Simulation summary

| formula | space group | system | theory | remark | result | measured |
|---|---|---|---|---|---|---|
| Ga₃InAl₂Rb₄ | Cm, monoclinic | - | SCAN+rVV10 | doubtful: it includes the strain energy of another functional's geometry | mixing enthalpy with respect to Imm2 Rb₄Al₅In and Imm2 Rb₄InGa₅ -12.94 meV per atom | - |
| MoTa₂Ti₆ | P3̄, trigonal | (112̄0) slab, 3.9 Å thin film | HSE | doubtful: it includes the strain energy of another functional's geometry | surface formation energy 2.19 J m⁻² | - |
| ZrIrRhIn | I-4m2 | Co substituting for Ir, 1 in 8 | HSE12s | - | electronic density of states near the Fermi level (within about 0.4 eV) 0.206 states/eV per atom | - |
| CuPd₂Pt₆ | P6̄m2, hexagonal | substitutional Ga impurity at the Pt site (Ga_Pt) (next to 3 Cu and 9 Pt), 16.7% Ga doping | r²SCAN | - | lattice parameter a 2.746 angstrom; lattice constant c 20.56 angstrom; average bond length at the dopant site (12 nearest neighbors) 2.656 angstrom; relative change in volume per atom -0.708 % | - |
| Co3AuN | Pm-3m | Ga substituting for Au, 1 in 8 | HSE | - | M_tot per cell 39.3 μ_B; maximum atom-resolved spin moment 1.650 μ_B | - |
| RhTiCoSe₄ | Cm, monoclinic | - | HSE | - | net spin moment 0.29 μ_B/atom | - |
| SnGeTe2 | - | Sb substituting for Te (5-fold site) in a sheet, 1 in 18 | r²SCAN | - | ΔE_sub 0.99 eV | - |
| Ba2ZrTiO6 | Fm-3m | - | HISS | - | calculated largest spacing between adjacent energy levels near the Fermi level 4.686 eV; calculated E_gap (HOMO-LUMO) 4.686 eV | Ba2ZrTiO6 (alloy, Pm-3m): band gap = 3.3 eV (diffuse reflectance) |